{"compound": "Na₂La₂Sn₃O₁₀", "space_group": "I4/mmm", "method": "LDA", "remark": "doubtful: it includes the strain energy of another functional's geometry", "formation enthalpy [eV/atom]": -2.31}
{"compound": "Ba₃Si₆N₂O₁₂", "space_group": "P3̄", "system": "+2% [11̄00] uniaxial strain", "measured": "unstrained Ba3Si6N2O12 (P-3): optical gap = 5.25 eV (powder, Tauc plot with exponent 1/2, diffuse reflectance)", "method": "HSE06@PBE", "calculated band gap [eV]": 6.31}
{"compound": "Si₃Ge₅", "space_group": "P4̄3m", "system": "under biaxial strain of +0.5% in the (001) plane", "method": "Tersoff (force field)", "energy relative to the unstrained structure [meV/atom]": 0.516, "average in-plane stress (σxx + σyy)/2 (tensile > 0) [GPa]": 0.760}
{"compound": "As₄P₃Cl₃", "space_group": "Pc", "method": "PBE+D3(BJ)", "distance from chlorine to the closest atom in its first coordination shell [Å]": 2.245, "longest Cl bond length in the first coordination shell [Å]": 2.349}
{"compound": "ScIn₃N₄", "space_group": "P3m1", "system": "under biaxial strain of -0.8% in the (0001) plane", "method": "PBEsol", "lattice parameter a [Å]": 3.501, "lattice parameter c [Å]": 11.26, "volumetric mass density [g/cm³]": 6.187, "mean distance to the closest neighbouring atom [Å]": 2.121, "distance from nitrogen to the closest atom in its first coordination shell [Å]": 2.082, "longest N bond length in the first coordination shell [Å]": 2.165}
{"compound": "Sn₃S₂Se", "space_group": "P3̄m1", "method": "PBEsol", "volume [Å³ per atom]": 24.4}
{"compound": "NiClI", "system": "2D sheet, -1% in-plane biaxial strain", "method": "PBEsol", "calculated band gap [eV]": 0.00}
{"compound": "Ga3AlN4", "space_group": "P-43m", "measured": "Ga3AlN4 (alloy, P63mc): band gap = 3.95 eV (film, 106 nm, 300 K, spectroscopic ellipsometry)", "method": "r2SCAN", "calculated smallest direct gap [eV]": 2.962}
{"compound": "HfN", "space_group": "P6₃/mmc", "system": "+3.6% [0001] uniaxial strain", "method": "PBEsol", "near-Fermi-level density of states (DOS, window half-width ≈ 0.2 eV) [states/eV per atom]": 0.293, "energy relative to the unstrained structure [meV/atom]": 22.46, "stress along the uniaxial loading direction (positive for tension) [GPa]": 17.05}
{"compound": "PbSi₄Ge₅", "space_group": "I4̄m2", "method": "GFN1-xTB (tight binding)", "lowest optical phonon frequency at Γ (imaginary shown as negative) [cm-1]": 34.30}
{"compound": "NbW₃Si₈", "space_group": "Immm", "method": "PBE", "remark": "doubtful: the average over energy may be far from the value at the Fermi level itself, and can even change the other way", "near-Fermi-level density of states (DOS, window half-width ≈ 0.4 eV) [states/eV per atom]": 0.238}
{"compound": "CeGeO₄", "space_group": "I4₁/a", "measured": "a = 5.045, c = 11.167 Å (scheelite)", "method": "PBEsol", "volumetric mass density [g/cm³]": 6.423, "mean distance to the closest neighbouring atom [Å]": 1.868, "lattice parameter a [Å]": 5.068, "lattice parameter c [Å]": 11.14, "mean bond length between the Ge site and its 6 nearest neighbours [Å]": 2.137}
{"compound": "SnSrTa₂O₆", "space_group": "P4/mmm", "method": "PBEsol", "calculated band gap [eV]": 0.00}
{"compound": "L11 NiCu", "method": "PBE", "near-Fermi-level density of states (DOS, window half-width ≈ 0.2 eV) [states/eV per atom]": 0.908, "Fermi velocity averaged over the Fermi surface [10⁵ m/s]": 3.334}
{"compound": "CaCd₃Zn₂O₆", "space_group": "P3m1", "method": "MACE-MPA-0 (machine-learned potential)", "polycrystalline shear modulus in the Voigt-Reuss-Hill approximation [GPa]": 21.03, "modulus of elasticity (Hill average) [GPa]": 58.61, "single-crystal elastic constant C11 [GPa]": 119.2, "single-crystal elastic constant C12 [GPa]": 74.29, "single-crystal elastic constant C13 [GPa]": 75.29, "single-crystal elastic constant C33 [GPa]": 143.3}
{"compound": "NaYbS₂", "space_group": "R3̄m", "system": "+2% [0001] uniaxial strain, lateral dimensions fixed", "method": "PBEsol", "remark": "4f levels left out", "energy relative to the unstrained structure [meV/atom]": 1.705, "stress along the uniaxial loading direction (positive for tension) [GPa]": 1.450}
{"compound": "GaAl₂NAs₂", "space_group": "P3m1", "method": "PBE", "lattice parameter a [Å]": 3.747, "lattice parameter c [Å]": 9.374, "volumetric mass density [g/cm³]": 4.188, "mean distance to the closest neighbouring atom [Å]": 2.221}
{"compound": "MgZn₃O₄", "space_group": "P3m1", "system": "under biaxial strain of -1% in the (0001) plane", "method": "PBEsol", "energy relative to the unstrained structure [meV/atom]": 1.703, "average in-plane stress (σxx + σyy)/2 (tensile > 0) [GPa]": -2.169}
{"compound": "Sb4S3Te3", "space_group": "C2/m", "system": "+1% biaxial strain in the (001) plane", "method": "r²SCAN+D3(BJ)", "energy relative to the unstrained structure [meV/atom]": 1.063, "average in-plane stress (σxx + σyy)/2 (tensile > 0) [GPa]": 0.576}
{"compound": "Cu₂Co₃Ni₃", "space_group": "R3̄m", "system": "under an applied pressure of 5 GPa", "method": "PBE", "lattice parameter a [Å]": 3.961, "lattice parameter c [Å]": 19.35, "volumetric mass density [g/cm³]": 9.095, "mean distance to the closest neighbouring atom [Å]": 2.413, "distance from nickel to the closest atom in its first coordination shell [Å]": 2.406, "longest Ni bond length in the first coordination shell [Å]": 2.429}
{"compound": "CdSn2ZnO4", "space_group": "Imm2", "system": "at 3 GPa", "method": "rev-vdW-DF2", "volume [Å³ per atom]": 15.6}
{"compound": "WS2", "system": "sheet, -0.75% biaxial strain in its plane", "method": "r2SCAN", "lowest optical phonon frequency at Γ (imaginary shown as negative) [cm-1]": 296.1}
{"compound": "MnZn₃", "space_group": "P6₃/mmc", "method": "revTPSS", "remark": "doubtful: it includes the strain energy of another functional's geometry", "formation enthalpy [eV/atom]": -0.04}
{"compound": "Ba2SeI2", "space_group": "Ibam", "method": "MACE-MPA-0+D3(BJ) (machine-learned potential)", "volume [Å³ per atom]": 45.9}